First-principles data

HfZr₂SiO₈ [I4̄2m, No. 121] by MACE-MPA-0 (machine-learned potential) → volume 11 Å³ per atom
Sr2NbO4 [I4/mmm], -1% uniaxial strain along [110] by GGA-PBEsol → volume 14 Å³ per atom
SrPbFeTaO6 [F-43m] by PET-OMat-S (machine-learned potential) (remark: not the ground state) → volume 13 Å³ per atom
LaAlSe₂ [Pmn2₁, No. 31] by PBEsol+D3 → volume 23 Å³ per atom
BaMgGeSe₄ [P4/nbm, No. 125] by GGA-PBEsol → volume 30 Å³ per atom
Hf₂Zr₂O [P3̄m1, No. 164] by HISS → volume 19 Å³ per atom
Ga₂AlBP₄ [R3m, No. 160] by PET-OMat-S (machine-learned potential) → volume 18 Å³ per atom
Co₂AlSi [Fm3̄m, No. 225] by GGA-PBEsol → volume 11 Å³ per atom
Li₂TeI₄Br₂ [C2, No. 5] by r2SCAN+D3(BJ) → volume 33 Å³ per atom
BaMgO₂ [P4/nmm, No. 129], under 12 GPa by HSE → volume 14 Å³ per atom
Al₂B₃N₅ [I4̄m2, No. 119], (100) in-plane biaxial strain of +2% by PET-MAD-S 1.6 (machine-learned potential) → volume 8 Å³ per atom
In₄NAs₃ [P3m1, No. 156], under 3 GPa by r2SCAN+SOC → volume 24 Å³ per atom
Ag₂HgSnS₄ [I4̄2m, No. 121], under uniaxial strain of +1% in the [001] direction by optB88-vdW → volume 26 Å³ per atom
CdGa₂S₃Se [P1, No. 1] by r2SCAN+rVV10 → volume 23 Å³ per atom
Au2GeSe3 [Cc] by MACE-MPA-0 (machine-learned potential) → volume 26 Å³ per atom
BaLa₂O₄ [Fd3̄m, No. 227] by r2SCAN50 → volume 20 Å³ per atom
KMgSb [P4/nmm, No. 129] by mBEEF → volume 32 Å³ per atom [experimental value: volume 31.65 Å³/atom (diffraction)]
CrCo₃ [Pm3̄m, No. 221] by OFR2 (remark: doubtful: the cell isn't fully relaxed) → volume 10 Å³ per atom
BiHAt₂ [P6₃/mmc, No. 194] by r2SCAN+D3(BJ) → volume 30 Å³ per atom
K2FeGeTe4 [I-42m], +0.5% uniaxial strain along [001] by r²SCAN → volume 33 Å³ per atom
Ca2STe [R3m] by mBEEF → volume 38 Å³ per atom
Mn₂CoAl [F4̄3m, No. 216], (110) in-plane biaxial strain of +1.5% by PET-OMat-S+D3(BJ) (machine-learned potential) → volume 12 Å³ per atom
CdAl₄As₄S [R3m, No. 160], (0001) in-plane biaxial strain of +1.5% by GGA-PBEsol → volume 24 Å³ per atom
BeO [I4/m, No. 87], (001) in-plane biaxial strain of +1.5% by Tersoff (force field) → volume 10 Å³ per atom [experimental value: unstrained BeO (P63mc): volume 6.90 Å³/atom (diffraction)]
CsLiZrBr4Cl2 [C2] by rev-vdW-DF2 → volume 35 Å³ per atom
ordered Rb₀.₅Na₂.₅P [P3m1, No. 156] by GGA-PBEsol → volume 27 Å³ per atom
LaAgMg₃In₂ [P4̄m2, No. 115] by PBEsol+D3(BJ) → volume 23 Å³ per atom
ordered CdS₀.₅Se₀.₂₅Te₀.₂₅ [I4̄2m, No. 121] by r²SCAN → volume 29 Å³ per atom
Nb3Ti3Ge2Si [P-62m] by r²SCAN → volume 16 Å³ per atom
Co₄Hf₃Ga [Im3̄m, No. 229] by r²SCAN → volume 15 Å³ per atom
PtSeTe [P-3m1], -1.5% uniaxial strain along [1-100] by r2SCAN+D3(BJ) → volume 22 Å³ per atom
Cs₂TaSI₅ [I4mm, No. 107] by r2SCAN+rVV10+SOC → volume 40 Å³ per atom